DFT results

The neutral nitrogen self-interstitial (N_i) in zirconium tungsten nitride ZrWN2 (P-6m2) (supercell size: 32 atoms) was studied in HSE12s, where its mean density of states in a window of roughly ±0.4 eV centred on EF equals 0.291 states/eV per atom.
A neutral Ca vacancy in Ca2Pt4GaSn3 (P-4m2) (30-atom cell) was studied in HSE06, where its mean density of states in a window of roughly ±0.4 eV centred on EF equals 0.427 states/eV per atom.
Within rev-vdW-DF2, a silicon atom occupying a gallium lattice site (Si_Ga) (11-fold site) in intermetallic TiIrGa5 (P4/mmm) (10% Si substitution) is found to have a mean density of states in a window of roughly ±0.4 eV centred on EF of 0.452 states/eV per atom.
the strontium calcium tantalum oxide Sr2CaTaO6 (C2/m) was studied in PBEsol, where its mean density of states in a window of roughly ±0.4 eV centred on EF equals 0.969 states/eV per atom.
Within PBEsol, the titanium vanadium chromium carbide Ti2V2CrC5 (R3m) is found to have a mean density of states in a window of roughly ±0.4 eV centred on EF of 0.483 states/eV per atom, a maximum site-projected spin moment of 0.000 μ_B and a spin polarization around the Fermi energy of 0.82 %.
Within r2SCAN-L, a tellurium atom occupying a sulfur lattice site (Te_S) (site 7 of 8) in hafnium niobium tin sulfide HfNbSn2S8 (P3m1) (1 out of 24) (remark: doubtful: the cells may differ in a second way, such as a distortion that only some of them made, so their differences needn't come from the stated change) is found to have a mean density of states in a window of roughly ±0.4 eV centred on EF of 0.213 states/eV per atom.
Li substituting for Ga in MnGaGe (P4/nmm) (1 in 8) was studied in r2SCAN, where its mean density of states in a window of roughly ±0.4 eV centred on EF equals 0.407 states/eV per atom, its spin polarization around the Fermi energy equals -21.11 %, its cell spin magnetic moment equals 26.75 μ_B and its maximum site-projected spin moment equals 3.532 μ_B.
Within rVV10, a gold atom occupying a silver lattice site (Au_Ag) (11-fold site) in intermetallic La2Ag3Cu2 (C2/m) (1 out of 12) is found to have a mean density of states in a window of roughly ±0.4 eV centred on EF of 0.626 states/eV per atom.
A copper atom occupying a palladium lattice site (Cu_Pd) (site 5 of 5) in intermetallic MnPd12Au3 (P4/mmm) (1 out of 24) was studied in PBEsol, where its mean density of states in a window of roughly ±0.4 eV centred on EF equals 1.140 states/eV per atom, its spin polarization around the Fermi energy equals 4.18 % and its maximum site-projected spin moment equals 3.903 μ_B.
Within vdW-DF-C09, a gold atom occupying a nickel lattice site (Au_Ni) (next to 12 Al) in intermetallic Ni3Al8 (C2/m) (1 out of 9) is found to have a mean density of states in a window of roughly ±0.4 eV centred on EF of 0.473 states/eV per atom.
Within TPSS, an yttrium atom occupying a barium lattice site (Y_Ba) in barium rhodium germanide BaRh3Ge2 (P6/mmm) (1 out of 6) is found to have a mean density of states in a window of roughly ±0.4 eV centred on EF of 0.355 states/eV per atom.
A magnesium atom occupying a gallium lattice site (Mg_Ga) (site 1 of 3) in intermetallic FeGa (R-3m) (1 out of 13) was studied in r2SCAN, where its mean density of states in a window of roughly ±0.4 eV centred on EF equals 0.457 states/eV per atom, its spin polarization around the Fermi energy equals -56.73 %, its cell spin magnetic moment equals 31.81 μ_B and its maximum site-projected spin moment equals 2.778 μ_B.
Within r2SCAN+D3(BJ)+SOC, a neutral zirconium vacancy defect (Vac_Zr) (14-fold site) in zirconium gallium oxide Zr3GaO (Cmcm) (supercell size: 30 atoms) is found to have a mean density of states in a window of roughly ±0.4 eV centred on EF of 0.520 states/eV per atom.
In2CuMnS4 (I-42m) was studied in HSE12s, where its mean density of states in a window of roughly ±0.4 eV centred on EF equals 0.272 states/eV per atom, its spin polarization around the Fermi energy equals -14.03 % and its maximum site-projected spin moment equals 4.575 μ_B.
CuAl2-type Cr2B was studied in HSE06, where its mean density of states in a window of roughly ±0.4 eV centred on EF equals 0.440 states/eV per atom.
A neutral scandium vacancy defect (Vac_Sc) in intermetallic Sc2CoNiGa10 (P4/mmm) (supercell size: 28 atoms) was studied in PBEsol, where its mean density of states in a window of roughly ±0.4 eV centred on EF equals 0.349 states/eV per atom.
Within r2SCAN+rVV10, the neutral carbon interstitial (C_i) in intermetallic Sc2CoAl8 (P4/mmm) (supercell size: 33 atoms) is found to have a mean density of states in a window of roughly ±0.4 eV centred on EF of 0.287 states/eV per atom.
Within r2SCAN, intermetallic Pt2Cu (P3m1) is found to have a mean density of states in a window of roughly ±0.4 eV centred on EF of 0.767 states/eV per atom.
In experiments on Co2FeSi (Fm-3m), the ordered moment is 2.6 μB (L2_1 full Heusler, for Fe, 300 K, XMCD at L2). Co2FeSi (Fm-3m) was studied in optB88-vdW, where its mean density of states in a window of roughly ±0.4 eV centred on EF equals 1.175 states/eV per atom, its spin polarization around the Fermi energy equals -67.40 % and its maximum site-projected spin moment equals 2.697 μ_B.
Within vdW-DF3-opt2, Mg10Zn3Ga3 (P-62m) is found to have a mean density of states in a window of roughly ±0.4 eV centred on EF of 0.359 states/eV per atom.
Within r2SCAN, the neutral hydrogen interstitial (H_i) in copper gallium telluride CuGa2Te4 (I-42m) (supercell size: 35 atoms) is found to have a mean density of states in a window of roughly ±0.4 eV centred on EF of 0.375 states/eV per atom.
Within optB88-vdW, the yttrium aluminum germanide YAlGe (I4/mmm) is found to have a mean density of states in a window of roughly ±0.4 eV centred on EF of 0.427 states/eV per atom.
intermetallic CrAu3 (I4/mmm) was studied in r2SCAN+rVV10, where its mean density of states in a window of roughly ±0.4 eV centred on EF equals 0.274 states/eV per atom and its maximum site-projected spin moment equals 3.916 μ_B.
A zirconium atom occupying a scandium lattice site (Zr_Sc) in scandium selenide Sc2Se (P63/mmc) (1 out of 16) was studied in r2SCAN, where its mean density of states in a window of roughly ±0.4 eV centred on EF equals 1.213 states/eV per atom.